Benchmark for rock-salt NiO

Young's modulus: experiment: 220 GPa (298 K, fully dense); 231.9 GPa (single crystal, 298 K) | calculated: r²SCAN0 305 GPa; r2SCAN 262 GPa; HSE06 276 GPa; PBE0 277 GPa; PBEsol 205 GPa; revPBE 191 GPa; PET-MAD-S 1.6 (machine-learned potential) 136.9 GPa; PBE 198 GPa; HSEsol 293 GPa; vdW-DF-cx 208 GPa; rVV10 204 GPa; LDA 207 GPa; r²SCAN+U 277 GPa; B3LYP 258 GPa
Cohesive energy: experiment: 915 kJ/mol, or 4.74 eV per atom (heats of formation); 4.7237 eV per atom (cubic, 0 K) | calculated: the RPA on formation and cohesion (on r²SCAN's orbitals) 4.48 eV/atom; RPA, on the r²SCAN+U structure 4.48 eV/atom; r²SCAN+rVV10 5.09 eV/atom; PBE 4.57 eV/atom; r2SCAN 4.91 eV/atom